Calculated properties

- tetrahedral LiFeO₂: r2SCAN maximum on-site magnetic moment 3.54 μ_B, magnetic polarization J 0.00 T, energy gain of the FM state over the most stable alternative spin configuration -374.4 meV per magnetic atom; vs lab value: LiFeO2 (tetragonal, I41/amd): ordered moment = 4.5 μB (for Fe, 77 K)
- CrVO₄ in No. 9: r2SCAN maximum on-site magnetic moment 2.26 μ_B, magnetic polarization J 0.59 T, energy gain of the FM state over the most stable alternative spin configuration 4 meV per magnetic atom; vs lab value: CrVO4 (Cmcm): ordered moment = 2.1 μB (powder, for Cr, 4.2 K, low-resolution neutron diffraction)
- FeNiBe₆ in No. 47: r2SCAN maximum on-site magnetic moment 1.21 μ_B, magnetic polarization J 0.00 T, magnitude of the spin polarisation of the Fermi-level density of states 0.0 %, energy gain of the FM state over the most stable alternative spin configuration -59.4 meV per magnetic atom
- PuCoC₂ in No. 38: r2SCAN maximum on-site magnetic moment 4.48 μ_B, magnetic polarization J 0.00 T, magnitude of the spin polarisation of the Fermi-level density of states 0.0 %, energy gain of the FM state over the most stable alternative spin configuration -44 meV per magnetic atom
- MgNiO₂ in No. 227: r2SCAN maximum on-site magnetic moment 1.65 μ_B, magnetic polarization J 0.64 T, energy gain of the FM state over the most stable alternative spin configuration 3 meV per magnetic atom
- K₄MnTe₂Cl₂ in No. 131: r2SCAN+rVV10 maximum on-site magnetic moment 4.26 μ_B, magnetic polarization J 0.00 T, energy gain of the FM state over the most stable alternative spin configuration -151 meV per magnetic atom
- Mn₄Os in No. 87: r2SCAN maximum on-site magnetic moment 3.55 μ_B, magnetic polarization J 0.00 T, magnitude of the spin polarisation of the Fermi-level density of states 0.0 %, energy gain of the FM state over the most stable alternative spin configuration -318 meV per magnetic atom
- ZnMn₂S₃ in No. 8: r2SCAN+rVV10 maximum on-site magnetic moment 4.16 μ_B, magnetic polarization J 0.00 T, energy gain of the FM state over the most stable alternative spin configuration -148 meV per magnetic atom